Calculated properties

Q: What does DFT (r2SCAN) give for titanite-type AlCaSiO₄F?
A: The E_form is -3.44 eV atom⁻¹.
Experiment gives it a formation enthalpy of -2733 kJ/mol, or -3.541 eV/atom (298.15 K, thermodynamic retrieval using the calorimetric entropy).

Task: estimate the r2SCAN+D3(BJ)-ATM result for B8P3As4Sb (space group Pm) (remark: doubtful: it includes the strain energy of another functional's geometry).
Answer: E_form -0.15 eV atom⁻¹

Q: What does LAK give for SeAsPO₆F₂ (space group P3) (remark: doubtful: it includes the strain energy of another functional's geometry)?
A: The E_form is -1.56 eV atom⁻¹.

Q: What does DFT-PBEsol give for Rb2SrO2 (space group P-3m1)?
A: The E_form is -1.67 eV atom⁻¹.